According to MACE-MPA-0 (machine-learned potential), Nb4Ni intermetallic in C2/m (keeping the Nb4Pd lattice) (remark: without LO-TO splitting) has a highest phonon wavenumber at q = 0 (without LO–TO splitting) of 172 cm-1.
According to PET-OMat-S (machine-learned potential), the yttrium chromium fluoride YCrF6 in R-3 ((0001) biaxial strain, ε∥ = -4.5%, ε⊥ = 0) (remark: without LO-TO splitting) has a highest phonon wavenumber at q = 0 (without LO–TO splitting) of 599 cm-1.
According to r²SCAN, the magnesium cadmium zinc selenide MgCdZn3Se5 in Imm2 (remark: without LO-TO splitting) has a highest phonon wavenumber at q = 0 (without LO–TO splitting) of 330 cm-1.
According to r²SCAN, the tin mercury zinc telluride Sn2HgZn3Te6 in P3m1 (remark: without LO-TO splitting) has a highest phonon wavenumber at q = 0 (without LO–TO splitting) of 174 cm-1.
According to r²SCAN, LuMgPO in R-3m (remark: without LO-TO splitting) has a highest phonon wavenumber at q = 0 (without LO–TO splitting) of 515 cm-1.
According to HSE, CdHgZn2S4 in R3m (-4.5% uniaxial strain along [11-20]) (remark: without LO-TO splitting) has a highest phonon wavenumber at q = 0 (without LO–TO splitting) of 336 cm-1.
At the r²SCAN level, Ag2CdSnSe2Te2 in Fmm2 (remark: without LO-TO splitting) shows a highest phonon wavenumber at q = 0 (without LO–TO splitting) of 206 cm-1.
At the r²SCAN level, the indium tantalum sulfide In3TaS4 in I-43m (remark: without LO-TO splitting) shows a highest phonon wavenumber at q = 0 (without LO–TO splitting) of 431 cm-1.
At the DFT-LDA level, layered perovskite Rb2MgF4 (remark: without LO-TO splitting) shows a highest phonon wavenumber at q = 0 (without LO–TO splitting) of 482 cm-1.
At the r²SCAN level, InB4NAs4 in R3m ((10-10) biaxial strain, ε∥ = +2.4%, ε⊥ = 0) (remark: without LO-TO splitting) shows a highest phonon wavenumber at q = 0 (without LO–TO splitting) of 895 cm-1.
According to HSE, VPt intermetallic in P4/mmm (-2% strain applied along the [001] axis) (remark: without LO-TO splitting) has a highest phonon wavenumber at q = 0 (without LO–TO splitting) of 254 cm-1.
According to HSE, Zn3Al in I4/mmm (remark: without LO-TO splitting) has a highest phonon wavenumber at q = 0 (without LO–TO splitting) of 226 cm-1.
At the PET-OMat-S+D3(BJ) (machine-learned potential) level, Cs2TeCl4Br2 in I4/mmm (remark: without LO-TO splitting) shows a highest phonon wavenumber at q = 0 (without LO–TO splitting) of 262 cm-1.
According to SG4, Sr6SnGeNF in F-43m (remark: without LO-TO splitting) has a highest phonon wavenumber at q = 0 (without LO–TO splitting) of 391 cm-1.
According to N12, the titanium aluminum silicide TiAlSi in P3212 (remark: without LO-TO splitting) has a highest phonon wavenumber at q = 0 (without LO–TO splitting) of 382 cm-1.
At the DFT-LDA level, L12 TaRh3 (-1.2% strain applied along the [110] axis) (remark: without LO-TO splitting) shows a highest phonon wavenumber at q = 0 (without LO–TO splitting) of 248 cm-1.
Experimentally, WSi2 (I4/mmm) has a highest zone-centre phonon of 450 cm⁻¹ (film, Raman scattering). According to PET-MAD-S 1.6 (machine-learned potential), hexagonal tungsten disilicide in P6222 (remark: without LO-TO splitting) has a highest phonon wavenumber at q = 0 (without LO–TO splitting) of 431 cm-1.
According to GGA-PBEsol, Mg3Ir2PdIn3 intermetallic in P-62m (remark: without LO-TO splitting) has a highest phonon wavenumber at q = 0 (without LO–TO splitting) of 301 cm-1.
At the GGA-PBEsol level, the strontium silver lead sulfide SrAg2PbS4 in I-42m (+1.5% strain applied along the [100] axis) (remark: without LO-TO splitting) shows a highest phonon wavenumber at q = 0 (without LO–TO splitting) of 312 cm-1.
At the GGA-PBEsol level, Hf2WPd intermetallic in P4/mmm (+1.5% strain applied along the [110] axis) (remark: without LO-TO splitting) shows a highest phonon wavenumber at q = 0 (without LO–TO splitting) of 168 cm-1.
At the r²SCAN level, rubidium hydride in R3m (keeping the CsH lattice) (remark: without LO-TO splitting) shows a highest phonon wavenumber at q = 0 (without LO–TO splitting) of 660 cm-1.
According to GGA-PBEsol, Ti4NbCu3 in P4/mmm (remark: without LO-TO splitting) has a highest phonon wavenumber at q = 0 (without LO–TO splitting) of 260 cm-1.
According to HSE, LaHgPO in P4/nmm (remark: without LO-TO splitting) has a highest phonon wavenumber at q = 0 (without LO–TO splitting) of 417 cm-1.
According to r²SCAN, Sr2CdO2Br2 in C2/m (remark: without LO-TO splitting) has a highest phonon wavenumber at q = 0 (without LO–TO splitting) of 566 cm-1.